Within rev-vdW-DF2, Bi3SbTe6 (space group Pm, No. 6) (under uniaxial strain of -2.4% in the [100] direction) (remark: doubtful: the gap is so narrow that the bands may be inverted) is found to have a me* of 0.08 m_0.
ordered Hf0.4Zr0.6O2 (space group R-3m, No. 166) (external pressure of 2 GPa) was studied in PBEsol, where its lattice parameter a equals 3.561 Å, its lattice parameter c equals 43.61 Å, its volumetric mass density equals 8.225 g/cc, its mean nearest-neighbour distance equals 2.172 Å, its minimum first-shell distance around O equals 2.160 Å and its maximum distance from O to its first-shell neighbors equals 2.200 Å.
Within GW (G₀W₀@PBE), CdMgSSe (space group Pmm2, No. 25) is found to have a computed smallest direct gap of 2.788 eV.
aluminium tantalate (AlTaO4) (space group Cmc2_1, No. 36) was studied in r2SCAN, where its volumetric mass density equals 6.334 g/cc, its mean nearest-neighbour distance equals 1.835 Å, its lattice parameter a equals 3.605 Å, its b lattice parameter equals 16.03 Å and its lattice parameter c equals 4.935 Å. In the lab, AlTaO4 (alumotantite, Pbcn) shows a density of 7.47 g/cm³.
NbZrBa2O6 (space group Fm-3m, No. 225) was studied in SCAN, where its formation energy per atom equals -3.37 eV/atom.
Within PBE+D3(BJ), ordered Hf0.5Zr0.5O2 (space group P-3m1, No. 164) (applied [1-100]–[11-20] shear of +6.75%) is found to have a strain energy of 27.54 meV atom⁻¹ and a shear stress of 9.260 GPa.
AlGaIn2Sb4 (space group Pmm2, No. 25) was studied in PET-MAD-S 1.6+D3(BJ) (machine-learned potential), where its cell volume per atom equals 31.5 Å³ per atom.
Within r2SCAN, GaRu3 (space group I4/mmm, No. 139) is found to have a mean density of states in a window of roughly ±0.2 eV centred on EF of 1.104 states/eV per atom and an average Fermi velocity of 3.710 10⁵ m/s.
AlB3N4 (space group Pmm2) (at 1.5 GPa) was studied in PBE+D3(BJ), where its cell volume per atom equals 9.5 Å³ per atom.
TaSi4C3Ge2 (space group R3m, No. 160) was studied in r²SCAN+rVV10 (remark: doubtful: it includes the strain energy of another functional's geometry), where its formation energy per atom equals 0.11 eV/atom.
ceria (CeO2) (space group Fm-3m) (+3% uniaxial strain along [111]) was studied in PET-OMat-S (machine-learned potential), where its cell volume per atom equals 13.7 Å³ per atom. In experiments on unstrained CeO2 (Fm-3m), the volume is 13.18 Å³/atom (298 K, diffraction).
Within PBEsol, a sheet of platinum monosulfide (PtS) is found to have a work function of 5.32 eV.
B6P5As (space group Cm, No. 8) was studied in PBEsol, where its cell volume per atom equals 11.9 Å³ per atom.
CdZn2Mg3O6 (space group Pm, No. 6) (-2.4% strain along [010], no Poisson relaxation) was studied in PBEsol, where its strain energy equals 4.662 meV atom⁻¹ and its uniaxial stress (tension positive) equals -4.715 GPa.
Within PBE, PNbO4 (space group Cmcm, No. 63) is found to have a volumetric mass density of 4.575 g/cc, a mean nearest-neighbour distance of 1.639 Å, a lattice parameter a of 5.857 Å, a b lattice parameter of 8.315 Å, a lattice parameter c of 5.602 Å and a mean distance d_avg of the 6 nearest atoms from the Nb site of 2.152 Å.
Within rigid-ion Morse (force field), cubic BaZrO3 (space group Pm-3m) (+2.4% uniaxial strain along [111], other dimensions held) (remark: without LO-TO splitting) is found to have a highest phonon wavenumber at q = 0 (without LO–TO splitting) of 777 1/cm. In the lab, unstrained BaZrO3 (cubic perovskite, Pm-3m) shows a highest zone-centre phonon of 516 cm⁻¹ (single crystal, infrared reflectivity with Kramers-Kronig analysis).
hcp yttrium (space group P6_3/mmc, No. 194) was studied in r2SCAN, where its lowest optical phonon frequency at Γ (imaginary shown as negative) equals 84.74 1/cm.
α-lithium nitride (under uniaxial strain of +0.5% in the [0001] direction) was studied in BLYP, where its cell volume per atom equals 11.2 Å³ per atom. When unstrained Li3N (P6/mmm) is measured, the volume is 11.36 Å³/atom (diffraction).
ordered MgS0.8Se0.2 (space group R3m, No. 160) was studied in PET-OMAD-S (machine-learned potential), where its lowest optical phonon frequency at Γ (imaginary shown as negative) equals 38.13 1/cm.
NbTi3C2Si2 (space group Pmm2) (+0.5% biaxial strain in the (010) plane) was studied in PBEsol, where its out-of-plane strain normal to (010) equals -0.219 %.
Within r²SCANh, La2FeGaO6 (space group R-3) (on the lattice of La2FeAlO6) is found to have a computed VBM–CBM gap of 2.82 eV.
alpha-gallium trifluoride was studied in rSCAN (remark: doubtful), where its hole eff. mass (directional harmonic avg.) equals 4.459 m_0.
Fe5Pt (space group Cmmm, No. 65) was studied in PBE, where its formation energy per atom equals -0.06 eV/atom.
Within PBE, PbFCl (space group P6_3/mmc, No. 194) (under uniaxial strain of +1% in the [0001] direction) is found to have a lattice parameter a of 4.250 Å, a lattice parameter c of 8.472 Å, a volumetric mass density of 6.557 g/cc, a mean nearest-neighbour distance of 2.716 Å, a minimum first-shell distance around Pb of 2.454 Å and a maximum distance from Pb to its first-shell neighbors of 2.454 Å. When unstrained PbFCl (tetragonal, P4/nmm) is measured, the density is 7.05 g/cm³ (298 K).